Cu1 I6 Ni2 in C2/m
functional: PBE+D3(BJ)
remark: not the ground state
energy of formation: -0.39 eV/atom

Al6 Co1 Rh1 Ru4 in P4mm
functional: DFT-PBEsol
energy of formation: -0.70 eV/atom

Ba2ZrRuO6 in P4/mmm
functional: MACE-MPA-0 (machine-learned potential)
energy of formation: -2.63 eV/atom

Cs4SnPb3I12 in Pm
functional: PET-OMat-S (machine-learned potential)
energy of formation: -1.16 eV/atom

In2 P1 Sb1 in R3m
functional: DFT (LDA)
energy of formation: -0.10 eV/atom

Ge3 S4 Se4 Ti1, freestanding sheet
functional: DFT (LDA)
remark: doubtful: it includes the strain energy of another functional's geometry
energy of formation: -0.42 eV/atom

ferroelectric LiTaO3 in R3c
functional: TPSS
remark: doubtful: it includes the strain energy of another functional's geometry
energy of formation: -2.71 eV/atom
experiment: formation enthalpy -1419.2 kJ/mol (hexagonal, 298 K)

Al2 Ga1 In1 O6 in R3
functional: DFT-r2SCAN
energy of formation: -2.58 eV/atom

Cl3 Cs1 Ni1 in P6_3/mmc
functional: DFT-PBEsol
energy of formation: -1.26 eV/atom

Mg4 Na4 P3 Sb1 in Cm
functional: AM05
remark: doubtful: it includes the strain energy of another functional's geometry
energy of formation: -0.36 eV/atom

Co2 Cr1 in I4/mmm
functional: PET-OMat-S (machine-learned potential)
energy of formation: 0.09 eV/atom

Hf3N2O3 in Cmcm
functional: r2SCAN+rVV10
energy of formation: -3.00 eV/atom

orthorhombic SnSe in Pnma
functional: rVV10
energy of formation: -0.47 eV/atom
experiment: formation enthalpy -21.7 kcal/mol, or -0.471 eV/atom (298 K, hot-zone calorimetry)

Se4 Sn1 Ti1 in P2/m
functional: PET-OMat-S (machine-learned potential)
remark: doubtful: it includes the strain energy of another functional's geometry
energy of formation: -0.65 eV/atom

Sn2 Ta3 Zr3 in Pmm2
functional: PET-MAD-S 1.6 (machine-learned potential)
energy of formation: -0.21 eV/atom

Al1 Ga1 O3 in R3c
functional: DFT-PBE
energy of formation: -2.37 eV/atom

Al4 Ga1 In1 P6 in Cm
functional: PBE+D3
remark: doubtful: it includes the strain energy of another functional's geometry
energy of formation: -0.54 eV/atom

SrSi2 in P4132
functional: SevenNet-0 (machine-learned potential)
energy of formation: -0.38 eV/atom
experiment: SrSi2 (I41/amd): formation enthalpy -120.9 kJ/mol (298 K, Knudsen effusion mass spectrometry and weight loss)

La1 Th3 Zn2 in Fmm2
functional: PET-MAD-S 1.6 (machine-learned potential)
energy of formation: -0.22 eV/atom

Ge4 Pd5 Pt3 Si4 in Cm
functional: PET-OMAD-S (machine-learned potential)
energy of formation: -0.60 eV/atom

MgCd3SSe3 in R3m
functional: DFT-PBEsol
energy of formation: -0.73 eV/atom

Mn1 S4 Zn3 in Pm-3m
functional: PET-OMat-S (machine-learned potential)
energy of formation: -0.51 eV/atom

MnNi2Ge2 in Cmcm
functional: DFT-PBE
energy of formation: -0.15 eV/atom

ReMo3S5Se3 in Pm
functional: BLYP
remark: doubtful: it includes the strain energy of another functional's geometry
energy of formation: -0.53 eV/atom